Computed values

Calculations on ZnMgRb₂F₆ in P4/mmm (biaxially strained by +1.5% in the (001) plane, cell otherwise fixed) with PET-OMAD-S (machine-learned potential) yield an elastic strain energy of 3.144 meV/atom and a mean biaxial stress (tension positive) of 2.365 GPa.
With RPBE, we obtain for SnTiPbBaO₆ in P4₂/mmc (remark: doubtful: it includes the strain energy of another functional's geometry) a relative energy vs. F4̄3m ordering of 0.921 meV/atom.
With MEAM (force field), we obtain for Fe4CoNi in Pm (+6.75% shear strain between [100] and [010]) an elastic strain energy of 9.668 meV/atom and a shearing stress of 3.899 GPa.
Calculations on ordered PbGe₀.₅Sn₀.₅ in P3m1 with DFT (PBE) (remark: doubtful: it includes the strain energy of another functional's geometry) yield a ΔEf of 0.28 eV/atom.
With DFT (PBE), we obtain for MnZn3 in Pm-3m a magnetic moment per atom of 0.49 Bohr magnetons per atom.
With optB88-vdW, we obtain for TlGaSeTe in P4mm a density of states N(E) averaged over approximately EF ± 0.2 eV of 0.414 states/eV per atom and an average electron speed at the Fermi level of 6.367 10⁵ m/s.
With DFT (PBEsol), we obtain for Ni₃Co in R3̄m ((0001) in-plane biaxial strain of +3%) a lattice strain perpendicular to the (0001) planes of -1.638 %.
Calculations on ZrSSe in P3m1 (using the SnSSe cell parameters) with MACE-MPA-0+D3(BJ) (machine-learned potential) (remark: without LO-TO splitting) yield a highest-frequency Γ mode without LO–TO splitting of 294 cm⁻¹.
With GLLB-SC, we obtain for YScTa2O8 in P2 a calculated smallest direct gap of 6.963 eV.
With DFT (PBE), we obtain for AlGaNAs in R3m a density of states N(E) averaged over approximately EF ± 0.2 eV of 0.155 states/eV per atom and an average electron speed at the Fermi level of 4.793 10⁵ m/s.
With rev-vdW-DF2, we obtain for Ge4SSeTe2 in Pm (Pm order with 33% unlike pairs) a calculated band gap of 0.46 eV.
Calculations on Ti₂WNbO₈ in Pm ((001) in-plane biaxial strain of -1%) with DFT (LDA) yield a cell volume per atom of 10.5 Å^3/atom.
Measurements on PtS2 (P-3m1) find a formation enthalpy of -26.64 kcal/mol (298 K). Calculations on PtS₂ in Pa3̄ with optB88-vdW yield a ΔEf of -0.33 eV/atom.
Calculations on YTlTe₂ in I4/mcm with DFT (LDA) (remark: doubtful: the cell is unstable against strain in DFT) yield an elastic tensor component C11 of 38.00 GPa, an elastic tensor component C12 of 11.31 GPa, an elastic tensor component C13 of 17.01 GPa, an elastic tensor component C33 of 77.42 GPa and an elastic tensor component C44 of -57.81 GPa.
As measured, Mo (Im-3m) has a volume of 15.57 Å³/atom (diffraction). Calculations on Mo in P6₃/mmc with DFT (PBE) yield a cell volume per atom of 16.1 Å^3/atom.
In experiments on Sn4As3 (R-3m), the volume is 24.76 Å³/atom (diffraction). Calculations on Sn₄As₃ in R3̄m with PET-OMat-S (machine-learned potential) yield a cell volume per atom of 26.3 Å^3/atom.